## InGaO₃ in R32, under biaxial strain of -0.5% in the (112̄0) plane
DFT-PBE results
V/N: 11.6 Å3/atom
experiment: unstrained InGaO3 (P63/mmc): volume 11.42 Å³/atom (diffraction)